First-principles data

With r2SCAN, we obtain for La<sub>3</sub>Ga<sub>3</sub>Al<sub>2</sub>O<sub>12</sub> (lanthanum gallium aluminum oxide) [Ia-3d] a shear modulus of elasticity of 86 GPa and an elastic modulus of 220 GPa. With r2SCAN+rVV10, we obtain for CsLiBe<sub>2</sub>I<sub>3</sub>BrCl<sub>2</sub> [P1] a D<sub>calc</sub> of 3.74 g/cm^3, a decomposition energy ΔE<sub>d</sub> (compound minus competing phases) of 18 meV per atom and an atomization energy per atom of 3.28 eV per atom. With HSE06+D3, we obtain for BaCdS<sub>2</sub> (barium cadmium sulfide) [R-3m] a V/N of 24.6 Å^3/atom. When BaCdS2 (Pnma) is measured, the volume is 26.38 Å³/atom (diffraction). With r2SCAN, we obtain for Na2LiTaNb2O6 [R3m] (temperature: 300) a lattice thermal conductivity along the c axis at room temperature (BTE, r2SCAN) of 2.24 W/m-K. Calculations on Rh<sub>3</sub>Sn<sub>2</sub>Ge (rhodium tin germanide) [P-62m] (spin-orbit: if heavy) with the Boltzmann equation for a metal (on r2SCAN's electron-phonon coupling, with PBEsol's spin-orbit correction) yield an intrinsic (phonon-limited) resistivity ρ<sub>e</sub>-ph at room temperature (r²SCAN plus SOC correction, if any) of 6.43 μΩ·cm, a r2SCAN electron-phonon resistivity at room temperature in the lowest-resistivity direction, including any SOC correction of 2.43 μΩ·cm, a resistivity along the most resistive direction divided by that along the least resistive (r²SCAN, any spin-orbit correction included) of 14.97, an electron MFP at room temperature (r²SCAN, incl. SOC correction if any) of 21.5 nm, an electron mean free time in the Drude model at room temperature of 25.8 fs and an electrical resistivity of a square nanowire 8 nm wide at room temperature (r2SCAN, with any SOC correction) of 4.7 μΩ·cm. With Boltzmann equation in PET-MAD, on a structure that the potential relaxed and DFT didn't, we obtain for magnesium antimonide (Mg<sub>3</sub>Sb<sub>2</sub>) [P4<sub>2</sub>/nmc] (temperature: 300) an average κ<sub>L</sub> at room temperature (MLIP, BTE) of 4.51 W/m-K, a lattice thermal conductivity along the most conductive direction at room temperature from the Boltzmann transport equation with a machine-learned potential of 5.27 W/m-K, a smallest principal value of the MLIP-based BTE lattice thermal conductivity tensor at room temperature of 2.99 W/m-K, a max/min LTC anisotropy at room temperature (MLIP-BTE) of 1.76, an average isotopically pure lattice thermal conductivity at room temperature (BTE, machine-learning potential) of 4.57 W/m-K and a mean relative phonon linewidth at room temperature (BTE, machine-learning potential) of 1.83 %. As measured, Mg3Sb2 (P-3m1) has a thermal conductivity of 2.08 W/(m K) (295 K). Calculations on Cd<sub>4</sub>SbPI<sub>2</sub> [Pc] with r2SCAN+rVV10 yield a V/N of 34.2 Å^3/atom. Calculations on Ba<sub>3</sub>La<sub>2</sub>Te<sub>10</sub> (barium lanthanum telluride) [I4/mmm] with rev-vdW-DF2 yield a V/N of 34.9 Å^3/atom. With r2SCAN, we obtain for Fe<sub>7</sub>GaTe<sub>8</sub> (iron gallium telluride) [C2] a formation energy from the elements of -0.12 eV per atom. Calculations on NiCuSi4 [P4/mmm] (spin-orbit: if heavy) with r2SCAN with the coupling to phonons yield a r2SCAN electronic specific heat coefficient γ, including any spin-orbit correction of 7.69 mJ/(mol K²). With r2SCAN, at 300 K with vibrations, we obtain for gallium antimonate (GaSbO<sub>4</sub>) [I4<sub>1</sub>md] a phonon-corrected volume V at room temperature from the r2SCAN meta-GGA of 10.85 Å^3/atom. With r2SCAN, we obtain for the Li-Au-Al compound LiAuAl<sub>2</sub> [Fm-3m] a compression modulus of 97 GPa. Calculations on V<sub>7</sub>Fe<sub>9</sub>Sb<sub>8</sub> (vanadium iron antimonide) [F-43m] with r2SCAN yield a largest site-resolved magnetic moment of 3.19 μ_B, a magnetisation μ<sub>0M</sub> of 0.19 T and an abs(P(E<sub>F</sub>)) of 77 %. With r2SCAN+rVV10, we obtain for Lu<sub>2</sub>CdS<sub>4</sub> thiospinel a compression modulus of 74 GPa. Calculations on the (001) surface plane of Na-Pd-Hg compound NaPd<sub>3</sub>Hg<sub>5</sub> [P4/nmm] with r2SCAN yield a surface energy of 0.25 J/m2. With an independent-particle absorption spectrum (r2SCAN, shifted to HSE06's gap), we obtain for Ti<sub>2</sub>SnO<sub>6</sub> (titanium tin oxide) [C2/c] (gap: HSE06, wavelength: 2000, thickness: 500) a calculated optical absorption edge minus bandgap of 0.13 eV, a 2000 nm refractive index of 2.21 and a birefringence (λ = 2000 nm) of 0.072. Calculations on MgZn<sub>2</sub>In<sub>9</sub>As<sub>3</sub>Se<sub>12</sub> [P1] with r2SCAN+rVV10 yield a formation energy from the elements of -0.67 eV per atom. Calculations on the Ca-Mg compound CaMg<sub>2</sub> [I4/mmm] with r2SCAN yield a formation energy from the elements of -0.06 eV per atom. In experiments on CaMg2 (C14, P63/mmc), the formation enthalpy is -39.7 kJ/mol. Calculations on LaMo<sub>3</sub>O<sub>6</sub> (lanthanum molybdenum oxide) [P-1] (temperature: 900, bands: hse06, carriers: electrons, doping: 19) with phonons at Γ and the response to a field (r2SCAN) yield a static relative permittivity supplied to AMSET of 16.5 and an effective polar optical phonon energy ħω_po of 44 meV. Calculations on Ni3B [R-3c] with PBEsol yield a V/N of 9.7 Å^3/atom. In experiments on Ni3B (Pnma), the volume is 9.48 Å³/atom (293 K, diffraction). Calculations on V<sub>2</sub>O<sub>3</sub>F<sub>2</sub> [C2/m] with r2SCAN+U+rVV10 (remark: the magnetic order is undecided) yield a largest site-resolved magnetic moment of 0.80 μ_B, a magnetisation μ<sub>0M</sub> of 0.30 T and a ferromagnetic stabilization energy relative to the lowest competing magnetic order of 0.0 meV per magnetic atom. With r2SCAN, we obtain for LaBi<sub>3</sub>Ge<sub>3</sub>Se<sub>3</sub>S<sub>9</sub> [Cc] a D<sub>calc</sub> of 5.23 g/cm^3, a decomposition energy ΔE<sub>d</sub> (compound minus competing phases) of 35 meV per atom and an atomization energy per atom of 3.65 eV per atom. Calculations on Rb<sub>4</sub>SnO<sub>4</sub> (rubidium tin oxide) [P2<sub>1</sub>/c] with r2SCAN yield a formation energy from the elements of -1.62 eV per atom. Calculations on the (110) surface plane of zirconium disilicide (ZrSi<sub>2</sub>) [P4<sub>2</sub>/nmc] with r2SCAN yield a surface energy of 1.70 J/m2.